Calculated properties

When MoBr4Cl (space group P-1) is calculated with r²SCAN+U+rVV10, the modulus of elasticity in shear is 8 GPa and the modulus of elasticity is 21 GPa. We ran r²SCAN+U on the (113) surface plane of LTT La2NiO4 and found that its surface energy per unit area is 1.19 J/m2. When RuNb2O5 (space group C2/m) is calculated with r²SCAN, the mass density is 5.45 g/cm3, the formation energy ΔEcp relative to the most competing phases is 66 meV per atom, the E_coh is 6.63 eV per atom and the DOS at EF is 0.14 per eV per atom. When phosphorus(V) nitride (space group P21/c) is calculated with r²SCAN, the volume is 11.5 A^3/atom. Experimentally, P3N5 (Imm2) has a volume of 9.25 Å³/atom (diffraction).